{"compound": "Ti2GeSiO8", "space_group": "C2/m", "method": "SevenNet-0 (machine-learned potential)", "average volume per atom [Å³ per atom]": 9.8}
{"compound": "SnCuO2", "space_group": "P4mm", "system": "at 2 GPa", "method": "rev-vdW-DF2", "average volume per atom [Å³ per atom]": 14.6}
{"compound": "Al2TiHf3C2", "space_group": "P-6m2", "method": "PET-MAD-S 1.6 (machine-learned potential)", "average volume per atom [Å³ per atom]": 15.8}
{"compound": "ordered GaTe0.5S0.5", "space_group": "Fmmm", "method": "PET-OMat-S (machine-learned potential)", "average volume per atom [Å³ per atom]": 25.9}
{"compound": "AlInAsP", "space_group": "P3m1", "method": "DFT (PBE)", "average volume per atom [Å³ per atom]": 24.9}
{"compound": "Mg2CaAs2", "space_group": "P-3m1", "system": "+1.6% biaxial strain parallel to (0001)", "method": "DFT (PBEsol)", "average volume per atom [Å³ per atom]": 23.4, "experimental value": "unstrained Mg2CaAs2 (P-3m1): volume = 23.26 Å³/atom (diffraction)"}
{"compound": "Sb4GaVO10", "space_group": "Cm", "system": "-0.8% biaxial strain in the (001) plane", "method": "DFT (PBE)", "average volume per atom [Å³ per atom]": 15.2}
{"compound": "TlPdEu", "space_group": "Pnma", "method": "PBE+U", "average volume per atom [Å³ per atom]": 25.7}
{"compound": "ordered W0.5Mo0.5", "space_group": "Cmme", "system": "-1% biaxial strain parallel to (010)", "method": "DFT (PBE)", "average volume per atom [Å³ per atom]": 15.8}
{"compound": "MnSc2S4", "space_group": "Fd-3m", "system": "+1.6% strain applied along the [001] axis", "method": "DFT (PBE)", "average volume per atom [Å³ per atom]": 21.4, "experimental value": "unstrained MnSc2S4 (Fd-3m): volume = 21.30 Å³/atom (diffraction)"}
{"compound": "CdGeP2 (cadmium germanium phosphide)", "space_group": "R3m", "method": "DFT-LDA", "average volume per atom [Å³ per atom]": 22.2, "experimental value": "CdGeP2 (I-42d): volume = 22.15 Å³/atom (diffraction)"}
{"compound": "Zr3Ge3N8", "space_group": "R3", "system": "-2% biaxial strain parallel to (0001)", "method": "PET-MAD-S 1.6 (machine-learned potential)", "average volume per atom [Å³ per atom]": 12.2}
{"compound": "VBiSnTe4", "space_group": "R3m", "method": "rev-vdW-DF2", "average volume per atom [Å³ per atom]": 30.1}
{"compound": "CuAg2ClBr2", "space_group": "P3m1", "method": "PET-OMat-S (machine-learned potential)", "average volume per atom [Å³ per atom]": 22.0}
{"compound": "RbVO2", "space_group": "P4/mmm", "method": "DFT (PBE)", "average volume per atom [Å³ per atom]": 15.2}
{"compound": "Sc5In2N7", "space_group": "C2/m", "method": "DFT (PBEsol)", "average volume per atom [Å³ per atom]": 11.6}
{"compound": "cubic potassium hexachlorostannate", "space_group": "Fm-3m", "method": "DFT-LDA", "average volume per atom [Å³ per atom]": 25.0, "experimental value": "volume = 27.64 Å³/atom (diffraction)"}
{"compound": "ordered Sn0.125Si0.375Ge0.5", "space_group": "Amm2", "system": "at 4 GPa", "method": "PET-MAD-S 1.6 (machine-learned potential)", "average volume per atom [Å³ per atom]": 22.0}
{"compound": "FeRuBi2O6", "space_group": "R3", "system": "-2.4% biaxial strain parallel to (0001)", "method": "MACE-MPA-0 (machine-learned potential)", "remark": "not the ground state", "average volume per atom [Å³ per atom]": 12.8}
{"compound": "ordered ZnS0.75Se0.25", "space_group": "P3m1", "system": "+2% biaxial strain parallel to (0001)", "method": "PET-OMat-S (machine-learned potential)", "average volume per atom [Å³ per atom]": 21.6}
{"compound": "TaWSTe3", "space_group": "P3m1", "method": "vdW-DF-C09", "average volume per atom [Å³ per atom]": 23.5}
{"compound": "TaCa3O4", "space_group": "Pm-3m", "method": "PET-OMat-S (machine-learned potential)", "average volume per atom [Å³ per atom]": 13.0}
{"compound": "In6N5P", "space_group": "P3m1", "method": "DFT (PBEsol)", "average volume per atom [Å³ per atom]": 16.9}
{"compound": "CrNb3Hf3N7", "space_group": "Cm", "system": "+0.75% biaxial strain parallel to (010)", "method": "SevenNet-0 (machine-learned potential)", "average volume per atom [Å³ per atom]": 11.2}